Simulation summary

formula & space group & case & measured & method & result \\
\hline
hexagonal C1 In1 Ni3 & P6$_{3}$/mmc & - & - & r2SCAN & shear modulus 63 GPa; E 167 GPa \\
Na3Ni2TaO6 & C2/m & - & - & r²SCAN+U+rVV10 & shear modulus 77 GPa; E 193 GPa \\
rhombohedral Ca3 Cd1 O14 Ta4 & R$\bar{3}$m & - & - & r2SCAN & shear modulus 105 GPa; E 260 GPa \\
rhombohedral magnesium aluminate (MgAl$_{2}$O$_{4}$) & R3m & Br substituting for O & - & the study of a defect in HSE06 (with r²SCAN's lattice and size correction) & E$_{C}$ − E$_{D}$ for Br (HSE06) 0.96 eV; deepest defect level from the nearest band edge (HSE06) 0.96 eV \\
Ta2WRe4Al & I4/mmm & (314) surface & - & r2SCAN & E$_{surf}$ 3.44 J m⁻² \\
CdMn12Al7Si11O44(AsO4) & P1 & - & - & r²SCAN+U & heat of formation -2.76 eV atom⁻¹ \\
hexagonal Ca2 Ge3 La3 & P6$_{3}$/mcm & (0001) slab & - & PBEsol & E$_{surf}$ 0.76 J m⁻² \\
orthorhombic Cu2 Nb2 S1 Se3 & P2$_{1}$2$_{1}$2$_{1}$ & - & - & HSE06 & calculated minimum direct band gap 0.61 eV; calculated SOC-corrected band gap 0.29 eV \\
tetragonal C4 Hf2 Sc1 Ta1 & P4/mmm & - & - & r2SCAN & heat of formation -0.88 eV atom⁻¹ \\
Sn2GeO6 & P21/c & - & - & r²SCAN+rVV10 & heat of formation -1.89 eV atom⁻¹ \\
orthorhombic Ag1 O7 Pb1 Ru2 & Imma & neutral missing O atom & - & r2SCAN & change in net magnetic moment per vacancy 0.91 μB \\
monoclinic F1 N47 W24 & C2 & - & - & r²SCANh & magnetic moment per atom 0.00 μ_B/atom \\
RhPd5 & P-3m1 & - & - & r2SCAN & magnetic moment per atom 0.54 μ_B/atom \\
half-Heusler YPdSb & - & - & - & r²SCAN+rVV10 & average volume per atom 23.4 Å³ per atom \\
tetragonal Cu2 Hf1 & I4/mmm & - & - & r2SCAN & magnetic moment per atom 0.00 μ_B/atom \\
tetragonal Mo4 N3 & I4/mmm & - & - & PBEsol & magnetic moment per atom 0.00 μ_B/atom \\
NiCoCrNbO6 & Pna21 & - & - & r²SCAN+rVV10 & average volume per atom 10.6 Å³ per atom \\
orthorhombic Hf1 N3 V2 & Immm & (011) slab & - & r2SCAN & E$_{surf}$ 2.20 J m⁻² \\
orthorhombic Ni7 O27 Sr14 & Immm & - & - & r²SCAN+U & K$_{0}$ 113 GPa \\
tetragonal Hg2 Mg1 Se4 Zn1 & I$\bar{4}$ & (101) slab & - & r²SCAN+rVV10 & E$_{surf}$ 0.54 J m⁻² \\
rhombohedral Al6 Cu7 In1 O14 & R$\bar{3}$ & gap: HSE06 & - & the Bethe-Salpeter equation (on r²SCAN's bands) & lowest singlet exciton binding energy from the Bethe–Salpeter equation 0.278 eV \\
monoclinic Br1 Cu3 Se48 Ti24 Zn1 & Pm & (001) slab & - & r²SCAN+rVV10 & E$_{surf}$ 0.05 J m⁻² \\
rocksalt cadmium sulfide & Fm$\bar{3}$m & - & CdS (F-43m): volume 24.81 Å³/atom (diffraction) & r2SCAN & average volume per atom 20.3 Å³ per atom \\
tetragonal Ba9 F2 Hf6 O23 Sc2 & I$\bar{4}$m2 & - & - & r2SCAN & average volume per atom 14.9 Å³ per atom \\